Calculated properties

Crystal & Symmetry & Method & Average volume per atom [Å³ per atom] & lab value \\
\hline
ZrPtSi & F-43m & DFT (r2SCAN) & 19.0 & ZrPtSi (Pnma): volume 16.17 Å³/atom (295 K, diffraction) \\
CsCaAl6Si2 & P4/mmm & DFT-PBE & 24.1 & - \\
cubic Ca$_3$Pd$_{13}$ & Im-3m & DFT (r2SCAN) & 16.5 & - \\
orthorhombic IrGaSn & Cmce & DFT (r2SCAN) & 18.6 & - \\
rhombohedral Na$_3$ScF$_6$ & R3 & DFT (r2SCAN) & 13.4 & Na3ScF6 (P21/c): volume 13.20 Å³/atom (diffraction) \\
hexagonal LaRu$_3$B$_2$ & P6/mmm & DFT (r2SCAN) & 13.6 & volume 13.63 Å³/atom (diffraction) \\
orthorhombic CaSeO$_4$ & Cmce & DFT (r2SCAN) & 13.8 & - \\
rhombohedral Ba$_6$TeO$_6$(O$_2$)$_3$ & R-3 & DFT (r2SCAN) & 18.4 & - \\
orthorhombic ThIr$_2$B$_2$ & Fddd & DFT (r2SCAN) & 15.1 & - \\
ilmenite-type LiTaO$_3$ & - & DFT (r2SCAN) & 11.2 & LiTaO3 (R3c): volume 10.56 Å³/atom (diffraction) \\
tetragonal Hf$_2$GaSb$_3$ & P-4m2 & DFT (r2SCAN) & 22.1 & - \\
BaCu2S2 & I4/mmm & DFT (r2SCAN) & 19.1 & BaCu2S2 (Pnma): volume 19.67 Å³/atom (diffraction) \\
monoclinic B$_2$S$_2$O$_9$ & C2 & r2SCAN+D4 & 10.6 & - \\
ZnGeF6 & R-3 & DFT (r2SCAN) & 11.8 & - \\
rhombohedral Ba$_3$Sc$_4$O$_9$ & R-3 & DFT (r2SCAN) & 14.4 & - \\
orthorhombic Cs$_7$BiTe & Amm2 & rev-vdW-DF2 & 63.3 & - \\
trigonal LaCuSe$_2$ & P3m1 & DFT (r2SCAN) & 25.6 & LaCuSe2 (P21/c): volume 23.06 Å³/atom (diffraction) \\
monoclinic YRuSi$_2$ & P2$_1$/m & DFT (r2SCAN) & 17.6 & - \\
V2BC & Cmcm & r2SCAN+rVV10 & 9.1 & - \\
orthorhombic HfMoB$_4$ & Immm & DFT (r2SCAN) & 9.3 & - \\
tetragonal LaCuBC & P4/nmm & DFT (r2SCAN) & 14.4 & - \\
ZrTeSe & P3m1 & optB86b-vdW & 28.1 & - \\
CsPa2As3 & P-3m1 & DFT-PBE & 30.0 & - \\
Ta2NbBi & P4/nmm & r2SCAN+rVV10 & 21.1 & - \\